When Pd3Co5Si8 in Cm is calculated with MACE-MPA-0 (machine-learned potential), the energy of formation is -0.53 eV/atom.
When Mo$_{3}$TaS$_{4}$Se$_{4}$ in P3m1 is calculated with GGA-PBE (remark: doubtful: it includes the strain energy of another functional's geometry), the energy of formation is -0.79 eV/atom.
When Sn$_{2}$Cu$_{3}$Ni$_{3}$ in Amm2 is calculated with GGA-PBE, the energy of formation is -0.08 eV/atom.
When TiWHf$_{2}$O$_{8}$ in Pm is calculated with r2SCAN meta-GGA (remark: doubtful: it includes the strain energy of another functional's geometry), the energy of formation is -3.21 eV/atom.
When NbW$_{2}$HfO$_{8}$ in P2/m is calculated with r2SCAN meta-GGA, the energy of formation is -2.51 eV/atom.
When PbAuNi$_{2}$ in Fm$\bar{3}$m is calculated with GGA-PBEsol, the energy of formation is 0.10 eV/atom.
We ran GGA-PBE on TiAgGa2 in Fm-3m and found that its energy of formation is -0.07 eV/atom.
We ran GGA-PBEsol on MoCr$_{3}$O$_{12}$ in I4mm and found that its energy of formation is -1.62 eV/atom.
When ZrTa$_{2}$Si$_{6}$ in C222 is calculated with MACE-MPA-0 (machine-learned potential), the energy of formation is -0.48 eV/atom.
When Pt$_{7}$Hf$_{4}$Ge$_{6}$ in Im$\bar{3}$m is calculated with PW91 (remark: doubtful: it includes the strain energy of another functional's geometry), the energy of formation is -0.62 eV/atom.
When PtSi$_{2}$C$_{2}$Sn in P3m1 is calculated with rev-vdW-DF2, the energy of formation is -0.06 eV/atom.
We ran rev-vdW-DF2 on ordered Sn$_{0.5}$Ge$_{0.5}$Te in Pmc2$_{1}$ and found that its energy of formation is -0.16 eV/atom.
We ran GGA-PBEsol on Ta4OsFe2Ir in R-3m and found that its energy of formation is -0.25 eV/atom.
When sodium metabismuthate in R3c is calculated with GGA-PBE (remark: doubtful: it includes the strain energy of another functional's geometry), the energy of formation is -1.03 eV/atom.
When caesium tetrachlorocuprate in I4/mmm is calculated with GGA-PBEsol, the energy of formation is -1.44 eV/atom.
When NiSe in P4/nmm is calculated with PET-OMat-S (machine-learned potential) (remark: doubtful: it includes the strain energy of another functional's geometry), the energy of formation is -0.23 eV/atom. In experiments on NiSe (phase not stated), the formation enthalpy is -74.9 kJ/mol (298 K).
When Co$_{3}$La$_{7}$ in P6$_{3}$mc is calculated with optB86b-vdW (remark: doubtful: it includes the strain energy of another functional's geometry), the energy of formation is -0.12 eV/atom.
When cupric selenide in F$\bar{4}$3m is calculated with PET-OMat-S (machine-learned potential) (remark: doubtful: it includes the strain energy of another functional's geometry), the energy of formation is -0.12 eV/atom. As measured, CuSe (P63/mmc) has a formation enthalpy of -39.5 kJ/mol (298 K).
When Ga$_{2}$AlAs$_{3}$ in P3m1 is calculated with GGA-PBEsol, the energy of formation is -0.35 eV/atom.
When W$_{5}$ZrN$_{6}$ in C2/m is calculated with PET-OMat-S (machine-learned potential), the energy of formation is -0.23 eV/atom.
We ran r2SCAN meta-GGA on HfSc$_{6}$MgO$_{12}$ in C2 (remark: doubtful: it includes the strain energy of another functional's geometry) and found that its energy of formation is -3.57 eV/atom.
We ran MACE-MPA-0 (machine-learned potential) on MgBaC$_{2}$O$_{6}$ in R$\bar{3}$m and found that its energy of formation is -2.33 eV/atom. Measurements on it find a formation enthalpy of -2351 kJ/mol (powder, 298.15 K, temperature dependence of the solubility product).
We ran PET-OMAD-S (machine-learned potential) on Sn$_{2}$CuAu in P$\bar{3}$m1 and found that its energy of formation is -0.15 eV/atom.
We ran GGA-PBEsol on InZr$_{2}$N MAX phase and found that its energy of formation is -1.24 eV/atom.